Simulation summary

## ilmenite-type MnTiO3
r2SCAN+U results
magnetic moment: 0.00 μB per atom

## A-site-ordered perovskite CaCu3Ti4O12
HSE06 hybrid DFT results
calculated band gap: 3.27 eV
experiment: band gap 1.27 eV (indirect)

## hexagonal Li3P
r2SCAN meta-GGA results
mass density: 1.47 g/cm³
energy above the convex hull of competing phases: -114 meV/atom
cohesive energy: 2.83 eV per atom
experiment: density 1.43 g/cm³ (Na3As type, 298 K)

## YInTe2 in R-3m, rhombohedral
r2SCAN+rVV10 results
compression modulus: 34 GPa

## La3SnO6 in R-3, rhombohedral
HSE06 hybrid DFT results
calculated band gap: 3.34 eV

## hemimorphite (Zn4Si2O7(OH)2·H2O)
G₀W₀@r2SCAN, before the exciton results
calculated E_g (G0W0, no excitonic correction): 6.54 eV

## GdFeSi in P4/nmm, tetragonal, (001) slab
r2SCAN meta-GGA results
E_surf: 0.87 J m-2

## InNb3O9 in P21
derived from G₀W₀@HSE06 results
E_g(G0W0) − E_g(HSE06): 0.52 eV

## Mn2Co3Al in Cmmm
r2SCAN meta-GGA results
V/N: 11.4 A^3/atom

## MgCuAs in F-43m, cubic, (100) slab
r2SCAN meta-GGA results
electron work function: 3.81 eV

## chalcopyrite ZnGeSb2
HSE06+D3 results
magnetic moment: 0.00 μB per atom

## Co3Ni2 in R-3m, (01-15) surface
r2SCAN meta-GGA results
E_surf: 2.26 J m-2

## PdAsS in P213, cubic
r2SCAN meta-GGA results
magnetic moment: 0.00 μB per atom

## SrSi6N8 in Imm2
r2SCAN+rVV10 results
V/N: 11.7 A^3/atom
experiment: volume 11.64 Å³/atom (diffraction)

## Y4ZrN5 in I4/m, tetragonal
r2SCAN meta-GGA results
elastic shear modulus: 139 GPa
tensile modulus: 334 GPa

## Gd2ZrO5 in Cmcm
r2SCAN meta-GGA results
remark: not an altermagnet
maximum spin polarization of the current over all directions: 0.00 %
max. AM spin splitting: 0.00 eV
average altermagnetic (AM) splitting of opposite-spin bands: 0.000 eV

## Nd2(CN2)3 in C2/m, monoclinic
r2SCAN meta-GGA results
V/N: 14.2 A^3/atom

## Ca5Sb3O in I4/mcm, (101) surface
r2SCAN meta-GGA results
electron work function: 2.58 eV

## CaV2(PO4)2 in C2/c
r2SCAN+U results
enthalpy of formation: -2.69 eV per atom

## Co3O2F4 in P21/c, monoclinic
r2SCAN+U results
mass density: 4.86 g/cm³
energy above the convex hull of competing phases: 76 meV/atom

## MnCo3Ga4 in P4/mmm, tetragonal
r2SCAN meta-GGA results
remark: not an altermagnet
maximum spin polarization of the current over all directions: 0.00 %
max. AM spin splitting: 0.00 eV
average altermagnetic (AM) splitting of opposite-spin bands: 0.000 eV

## Cr2C in Pbcn, orthorhombic
DFT (PBEsol) results
compression modulus: 305 GPa

## CdBe2Se3 in Cc, monoclinic
r2SCAN+rVV10 results
enthalpy of formation: -0.83 eV per atom

## Bi2SiO5 in Cmc21, orthorhombic, (010) slab
r2SCAN meta-GGA results
E_surf: 0.69 J m-2